Computed values

Q: What does PET-OMat-S (machine-learned potential) give for Ti2Co3Sn2 (No. 160)?
A: The average volume per atom is 15 Å3/atom.

Task: estimate the DFT (LDA) result for C24H12Cl4N4O2S8 (No. 2) (under 3 GPa).
Answer: average volume per atom 11 Å3/atom
As measured, C24H12Cl4N4O2S8 (P-1) at ambient pressure has a volume of 13.26 Å³/atom (293 K, diffraction).

Q: What does DFT-PBEsol give for Re3Ir (No. 221) (-1% equibiaxial strain in (001))?
A: The average volume per atom is 14 Å3/atom.

Task: estimate the HISS result for SrOsF6 (R-3).
Answer: average volume per atom 13 Å3/atom

Task: estimate the DFT (r2SCAN) result for URhSi5 (No. 123).
Answer: average volume per atom 16 Å3/atom

Q: What does DFT-PBEsol give for Ge6Se5Te (No. 12) (under 1 GPa)?
A: The average volume per atom is 22 Å3/atom.

Task: estimate the PET-MAD-S 1.6 (machine-learned potential) result for CsCdGaP2 (No. 12).
Answer: average volume per atom 28 Å3/atom

Task: estimate the DFT-PBEsol result for MgIn2AlSn2 (No. 72).
Answer: average volume per atom 25 Å3/atom

Task: estimate the rVV10 result for C10H18 (No. 14) (under 1.5 GPa).
Answer: average volume per atom 7 Å3/atom
In the lab, C10H18 (P21/c) at ambient pressure shows a volume of 8.67 Å³/atom (150 K, diffraction).

Q: What does DFT (r2SCAN) give for NaP3O4Br2 (No. 38)?
A: The average volume per atom is 15 Å3/atom.

Q: What does rev-vdW-DF2 give for CO2-III (No. 64) (under 4 GPa)?
A: The average volume per atom is 11 Å3/atom.
Experimentally, CO2 (Pa-3) at ambient pressure has a volume of 14.82 Å³/atom (150 K, diffraction).

Task: estimate the WC result for Ca2CuO3 (Immm) (at 20 GPa).
Answer: average volume per atom 11 Å3/atom
Experimentally, Ca2CuO3 (Immm) at ambient pressure has a volume of 12.56 Å³/atom (diffraction).